Simulation summary

MACE-MPA-0 (machine-learned potential) gives KLiIrCl6 (P312) a volume of 28.6 Å³ per atom.
GGA-PBEsol gives CsCl-type CdLa a volume of 28.8 Å³ per atom. In the lab, it shows a volume of 29.66 Å³/atom (diffraction).
r2SCAN+D3(BJ) predicts that SeS2 (R-3m, rhombohedral) has a volume of 21.3 Å³ per atom.
r2SCAN+rVV10 predicts that Si2H2Cl4 (P2_1/c, monoclinic) ([001] axis strained uniaxially by +0.5%) has a volume of 22.6 Å³ per atom.
GGA-PBEsol gives LiO2 (Fm-3m) a volume of 7.9 Å³ per atom. In experiments on LiO2 (Fm-3m), the volume is 8.59 Å³/atom (diffraction).
SevenNet-0 (machine-learned potential) gives MnPd (P4/mmm, tetragonal) ((001) biaxial strain, ε = +1%) (remark: not the ground state; doubtful: it relaxed to a cell whose proportions differ from the given one's by over 8%) a volume of 15.3 Å³ per atom. Experimentally, unstrained MnPd (P4/mmm) has a volume of 14.84 Å³/atom (diffraction).
SOGGA gives TaRuCoAl (Pmmm, orthorhombic) a volume of 13.6 Å³ per atom.
MACE-MPA-0+D3(BJ) (machine-learned potential) predicts that Sr2Sc2O5 (P4/mmm) (-2.25% biaxial strain in the (100) plane) has a volume of 14.2 Å³ per atom.